DFT results

[r²SCAN] Ba4Ga3Pb in Pmm2, on the lattice of Ba4Ga3Ge: density of states within about 0.2 eV of the Fermi level = 0.948 states/eV per atom
[GGA-PBEsol] tetragonal Sr₄GeS₅ in #87: volume = 25 Å³ per atom
[r²SCAN] Al5N3As2 in C2 (remark: doubtful): hole mass (harmonic mean over directions) = 1.376 m_e
[PBEsol+D3(BJ)] rhombohedral RbAuF₆ in #148: hole mass (harmonic mean over directions) = 4.463 m_e
[rev-vdW-DF2] triclinic Sc₂Si₄O₁₁ in #2, pressurized to 6 GPa: mean electron mass = 1.07 electron masses
[r²SCAN] tetragonal Ag₅F₄I in #87, +0.75% (001) biaxial strain: energy relative to the unstrained cell = 0.558 meV/atom, mean in-plane stress, positive in tension = 0.932 GPa
[HSE06+D3] triclinic C₅H₆N₂O₄ in #2, +1% (010) biaxial strain: volume = 10 Å³ per atom [experimental value: unstrained C5H6N2O4 (P-1): volume = 9.88 Å³/atom (293 K, diffraction)]
[HSE06+D3] orthorhombic SO₂ in #41, ε = +2% along [010], all other strain components zero: theoretical smallest direct gap = 5.173 eV, hole mass (harmonic mean over directions) = 2.116 m_e, energy relative to the unstrained cell = -0.033 meV/atom, uniaxial stress, positive in tension = 0.254 GPa
[DSH] rhombohedral In₂ZrBr₆ in #148: theoretical band gap = 3.4 eV
[MACE-MPA-0 (machine-learned potential)] rhombohedral Y₃SbO₆ in #148: volume = 16 Å³ per atom
[r2SCAN+rVV10] orthorhombic Fe₇Ni in #47 (remark: doubtful: it includes the strain energy of another functional's geometry): energy of formation = 0.0 eV per atom
[GGA-PBEsol] tetragonal UAsTe in #129: density of states within about 0.2 eV of the Fermi level = 2.562 states/eV per atom, spin polarisation near the Fermi level = 87.07 %, largest spin moment on one atom = 2.044 μB [experimental value: UAsTe (I4/mmm): ordered moment = 1.29 μB (for U, neutron diffraction)]
[DD-RSH-CAM] monoclinic In₃GaAl₂N₆ in #6, Pm-ordered, unlike-pair fraction 50%: theoretical band gap = 2.0 eV
[PET-MAD-S 1.6 (machine-learned potential)] tetragonal CuGaSeS in #81: energy of formation = -0.7 eV per atom
[SevenNet-0 (machine-learned potential)] hexagonal RbCaCO₃F in #187: shear modulus (Hill average) = 23.03 GPa, Young's modulus (Hill average) = 59.66 GPa, elastic constant C11 = 79.57 GPa, elastic constant C12 = 31.09 GPa, elastic constant C13 = 30.95 GPa, elastic constant C33 = 92.60 GPa
[r²SCAN] HfS2 in Fd-3m (remark: doubtful: it includes the strain energy of another functional's geometry): energy of formation = -1.8 eV per atom
[r²SCAN] tetragonal TiNi₄Al₅ in #123, -1% (001) biaxial strain: lattice constant a = 2.830 Å, lattice constant c = 15.54 Å, density = 5.569 g/cm³, mean distance to the nearest neighbour = 2.504 Å, shortest distance from Al to its first shell of neighbours = 2.467 Å, longest distance from Al to its first shell of neighbours = 2.472 Å
[HSE] 2H-WTe₂: onset of strong absorption (10 per μm) = 1.724 eV, reflectance at 589 nm = 40.83 %, refractive index at 589 nm = 4.349, extinction coefficient at 589 nm = 0.886, refractive index at 193 nm = 1.609, extinction coefficient at 193 nm = 2.522
[N12] rhombohedral Ti₃VC₂N₂ in #166: density of states within about 0.2 eV of the Fermi level = 0.408 states/eV per atom
[HSE] tetragonal YNbO₄, pressurized to 1.5 GPa: theoretical smallest direct gap = 5.755 eV [experimental value: YNbO4 (C2/c) at ambient pressure: band gap = 4.1 eV]
[r2SCAN+D4] monoclinic C₆H₄ClNO in #4, pressurized to 1 GPa: theoretical band gap = 1.1 eV
[HSE06+D3] monoclinic C₁₈H₁₀Cl₂As₂ in #14: volume = 13 Å³ per atom
[DFT-LDA] tetragonal KSrBi in #129: lowest optical phonon at the zone centre (negative if imaginary) = 31.17 cm⁻¹, onset of strong absorption (10 per μm) = 1.593 eV, reflectance at 589 nm = 36.84 %, refractive index at 589 nm = 3.679, extinction coefficient at 589 nm = 1.187, refractive index at 193 nm = 0.664
[MS-PBEl] γ-tungsten oxide (W₁₈O₄₉): density of states within about 0.4 eV of the Fermi level = 0.185 states/eV per atom